compound & space group & system & experiment & functional & calculated Eg [eV] \\
\hline
TaCoRh & C2/m & -1.5% biaxial strain in the (001) plane, other dimensions held & - & HSE06 & 0.00 \\
InAl₄N₄Sb & R3m & - & - & HSE06 & 0.00 \\
Cs3F2Cl & P-3m1 & - & - & LDA & 4.50 \\
Pt₂Cu₃ & R-3m & biaxially strained by +1.2% in the (0001) plane & - & HSE06 & 0.00 \\
VCoSi & F-43m & biaxially strained by +0.8% in the (001) plane & - & DD-RSH-CAM & 1.25 \\
trirutile-type MgBi₂O₆ & - & uniaxial [001] strain of +3% & MgBi2O6 (P42/mnm): band gap 1.8 eV (approximate, n-type conducting) & r²SCAN+rVV10 & 0.00 \\
ordered InSbS₁.₅Se₁.₅ & R3m & biaxially strained by +1% in the (0001) plane & - & r2SCAN & 1.05 \\
Cs₂KInI₄ & P2/m & - & - & CAM-B3LYP & 6.23 \\
Y3SbBi2 & P-3m1 & - & - & HSE06 & 0.00 \\
ZnCN₂ & R-3m & - & ZnCN2 (I-42d): band gap 4.32 eV (indirect gap) & HISS & 3.99 \\
Sc₂In₂Ga₃N₇ & R3m & - & - & revPBE0 & 2.67 \\
AgNiP & P-6m2 & - & - & r2SCAN & 0.00 \\
BaAu₄ZnIn & I-4m2 & - & - & HSE06 & 0.00 \\
Ti₆Mo₂Cu₃Ni & I4mm & - & - & PBEsol & 0.00 \\
ScMnRhPt & F-43m & - & - & LDA & 0.00 \\
Ca₂AuB & R3m & - & - & r2SCAN & 0.00 \\
tetragonal SrTiO₃ & I4/mcm & +2% strain along the [100] axis, no transverse cell relaxation & unstrained SrTiO3 (perovskite, I4/mcm): band gap 3.26 eV (single crystal, 3 K, optical absorption) & HSE06 & 3.24 \\
MgNi4Sb & F-43m & - & - & HSE06 & 0.00 \\
WRu₃ & I4/mmm & - & - & PBEsol & 0.00 \\
Ag₂MgSnCl₆ & R3 & - & - & r2SCAN & 3.48 \\
Ni & Pm-3n & - & Ni (Fm-3m): band gap 0 eV (a metal, no gap) & HSE12 & 0.00 \\
SrLa₂S₂F₄ & I4/mmm & ε_biax = +1% in the (001) plane, all other strains zero & - & GW (G₀W₀@HSE06) & 3.70 \\
SrMo₂Ge₂C & P4/mmm & - & - & HSE06 & 0.00 \\
TiN & P63/mmc & started as wurtzite & TiN (rock-salt (B1), Fm-3m): band gap 0 eV (a metal, no gap) & HSE06 & 0.00 \\
LuTaO₄ & I-4m2 & - & - & DD-r²SCANH & 5.10 \\
ilmenite-type ZnSnO3 & R-3 & - & band gap 3.7 eV (powder, optical absorption) & HSE06 & 3.36 \\
KTlAgTaSe₄ & I222 & using the KTlInTaSe₄ cell parameters & - & PBEsol & 1.12 \\
MgScIrRh & F-43m & - & - & HSE06 & 0.00 \\
ScPtCd & I4mm & on the lattice of ScPtAu & - & HSE06 & 0.00 \\
Ba3Lu2O7 & I4/mmm & - & - & HSE06 & 0.00 \\
Cu₃AuZn₄ & P4/mmm & using the Pt₃AuZn₄ cell parameters & - & r2SCAN & 0.00 \\
Ti₆InPb & Pm-3 & - & - & LDA & 0.00 \\